DFT results

Calculations on Ga3Zr (space group No. 139) with DFT (PBE) yield an atomic volume of 17.6 Å³/atom. Experiment gives it a volume of 17.21 Å³/atom (diffraction).

With DFT (PBE), we obtain for ScGa2N3 (space group No. 186) (+2.4% uniaxial strain along [11-20]) an atomic volume of 12.8 Å³/atom.

Calculations on PtSnS4 (space group No. 12) (+2% biaxial strain in the (100) plane) with MACE-MPA-0+D3(BJ) (machine-learned potential) yield an atomic volume of 20.6 Å³/atom.

Calculations on Mn3FeP4 (space group Pm) with MACE-MPA-0 (machine-learned potential) yield an atomic volume of 11.3 Å³/atom.

With CHGNet 0.3.0 (machine-learned potential), we obtain for MnLi2O2F (space group No. 9) an atomic volume of 9.3 Å³/atom.

With rev-vdW-DF2, we obtain for HfNCl (space group R-3m) an atomic volume of 16.9 Å³/atom.

Calculations on VW4Si10 (space group I4/mmm) (at 2 GPa) with DFT (PBE) yield an atomic volume of 13.4 Å³/atom.

With GFN1-xTB (tight binding), we obtain for bismuth monotelluride (space group No. 164) (-3% biaxial strain in the (0001) plane) an atomic volume of 30.4 Å³/atom. Measurements on unstrained BiTe (P-3m1) find a volume of 33.94 Å³/atom (diffraction).

With MACE-MPA-0 (machine-learned potential), we obtain for SnCo4P (space group No. 187) (at 8 GPa) an atomic volume of 11.8 Å³/atom.

With CHGNet 0.3.0 (machine-learned potential), we obtain for AgCsO (space group No. 139) an atomic volume of 28.2 Å³/atom. Experimentally, it has a volume of 26.96 Å³/atom (diffraction).

With DFT (PBEsol), we obtain for Mg4Cd3S4Se3 (space group No. 160) an atomic volume of 25.0 Å³/atom.

With r2SCAN meta-GGA, we obtain for ScTaO4 (space group P-4m2) an atomic volume of 10.5 Å³/atom.

With EAM (force field), we obtain for MoW (space group No. 67) an atomic volume of 15.8 Å³/atom.

Calculations on FeB-type TiSi (space group Pnma) with PET-OMat-S (machine-learned potential) yield an atomic volume of 14.9 Å³/atom.

Calculations on Ta2TiHfSi8 (space group No. 6) (-3.6% biaxial strain in the (001) plane) with DFT (PBE) yield an atomic volume of 14.7 Å³/atom.

With MACE-MPA-0 (machine-learned potential), we obtain for Al2Ni (space group No. 139) an atomic volume of 13.3 Å³/atom.